DFT results

With PBEsol+DMFT, we obtain for GaCu2CoSc4 [R-3m] ((10-10) in-plane biaxial strain of +2.4%) a calculated energy band gap of 0.00 eV. Calculations on ZnAgCsSe2 [Cmme] (cell parameters taken from CsAuZnSe2) with DFT-PBEsol yield a calculated energy band gap of 1.69 eV. With DFT (LDA), we obtain for SnAgPd2 [P4/mmm] (cell parameters taken from Pd2CuSn) a calculated energy band gap of 0.00 eV. Calculations on ScSbLa2O6 [R3] with DFT-PBEsol yield a calculated energy band gap of 2.43 eV. With DFT-HSE06, we obtain for ScAl2N3 [Amm2] a calculated energy band gap of 3.33 eV. Calculations on C13H12N2O2 [P-1] ((001) in-plane biaxial strain of +1.6%) with RS-DDH yield a calculated energy band gap of 5.38 eV. Calculations on Al2Cd2S2Se3 [P-3m1] with HSE06+D3(BJ) yield a calculated energy band gap of 1.60 eV. Calculations on SnLa4Mg3 [R-3m] with DFT-HSE06 yield a calculated energy band gap of 0.00 eV. With DFT-HSE06, we obtain for Y3AlTe6 [R-3] a calculated energy band gap of 1.06 eV. Calculations on CaSrTeO5 [Cm] with DFT-HSE06 yield a calculated energy band gap of 3.63 eV. Calculations on TeO3 [R-3c] ([1-100]–[11-20] shear strain: +2.25%) with r2SCAN-L yield a calculated energy band gap of 1.68 eV. As measured, unstrained TeO3 (R-3c) has an optical gap of 3.1 eV (at an unstated temperature, by diffuse reflectance). With HSE06+D3(BJ), we obtain for BiSe2 [C2/m] (+1.5% biaxial strain in the (001) plane, other dimensions held) a calculated energy band gap of 1.28 eV. Calculations on Al2CuAgS4 [I-42m] with DFT-HSE06 yield a calculated energy band gap of 2.64 eV. With DFT-HSE06, we obtain for BiNi2SbO8 [Imm2] (remark: doubtful) a calculated energy band gap of 1.91 eV. With r2SCAN+D3(BJ), we obtain for Pt2TiSe6 [C2/m] a calculated energy band gap of 0.41 eV. Calculations on ScInS2 [P2] with DFT-HSE06 yield a calculated energy band gap of 0.31 eV. Calculations on TaLaBa2O6 [C2/m] with DFT-HSE06 yield a calculated energy band gap of 5.09 eV. With DFT-PBEsol, we obtain for Mn4Ir3PtSn4 [P-43m] (spins parallel) a calculated energy band gap of 0.00 eV. With SG4, we obtain for Mo [Im-3m] (uniaxially strained by +2.4% along [001]) a calculated energy band gap of 0.00 eV. When unstrained Mo (Im-3m) is measured, the band gap is 0 eV (a metal, no gap). Calculations on HfPbSe3 [Pm-3m] with DFT-HSE06 yield a calculated energy band gap of 0.66 eV. Calculations on delta-WN [P-6m2] (+4.5% uniaxial strain along [0001]) with DFT-PBEsol yield a calculated energy band gap of 0.00 eV. With r2SCAN+D3(BJ), we obtain for CdI2-type TiTe2 (uniaxially strained by -0.5% along [11-20]) a calculated energy band gap of 0.00 eV. As measured, unstrained TiTe2 (P-3m1) has a band gap of 0 eV (metallic, no gap). With r2SCAN+D3(BJ), we obtain for C11H7AuIN [P-1] (at p = 8 GPa) a calculated energy band gap of 2.08 eV. Calculations on InAl3P4 [Amm2] (+2% biaxial strain in the (100) plane) with evGW0@PBEsol yield a calculated energy band gap of 1.87 eV.